DFT results

Task: estimate the r2SCAN+rVV10 result for TlCdICl2 in C2/c.
Answer: computed minimum direct band gap 2.30 eV

Task: estimate the r2SCAN+rVV10 result for EuSiSe3 in P-1.
Answer: computed minimum direct band gap 0.43 eV

Task: estimate the HSEsol result for AlKS2 in C2/c.
Answer: computed minimum direct band gap 4.45 eV, D_calc 2.24 g cm⁻³ and decomposition energy ΔE_d (compound minus competing phases) -103 meV per atom

Task: estimate the HSE06 result for KSb2O3Br in R3m.
Answer: computed minimum direct band gap 4.49 eV

Task: estimate the HSE06 result for Fr2TeAt6 in Fm-3m.
Answer: computed minimum direct band gap 1.48 eV

Measurements on CsPbBr3 (orthorhombic, Pnma) find a density of 4.86 g/cm³.
Q: What does HSEsol give for CsPbBr3 (caesium lead bromide) in C2/c?
A: The computed minimum direct band gap is 4.04 eV, the D_calc is 4.86 g cm⁻³ and the decomposition energy ΔE_d (compound minus competing phases) is 29 meV per atom.

Q: What does r2SCAN+rVV10 give for Cd3Li8K8S11 in R3m?
A: The computed minimum direct band gap is 2.01 eV.

Q: What does r2SCAN give for Ca2CrOsO6 in P21/m?
A: The computed minimum direct band gap is 0.79 eV.

Task: estimate the HSE06 result for ZnNdRbO3 in C2/m (remark: 4f levels left out).
Answer: computed minimum direct band gap 4.20 eV

Task: estimate the HSE06 result for ordered Cs1.5K0.5O in R-3m.
Answer: computed minimum direct band gap 1.68 eV

Experimentally, SrHfO3 (Pnma) has a band gap of 6.1 eV (film, spectroscopic ellipsometry).
Task: estimate the HSE06 result for SrHfO3 (strontium hafnium oxide) in Pnma.
Answer: computed minimum direct band gap 5.85 eV

Q: What does HSE06 give for Be7Cu2Te8 in Imm2?
A: The computed minimum direct band gap is 1.46 eV.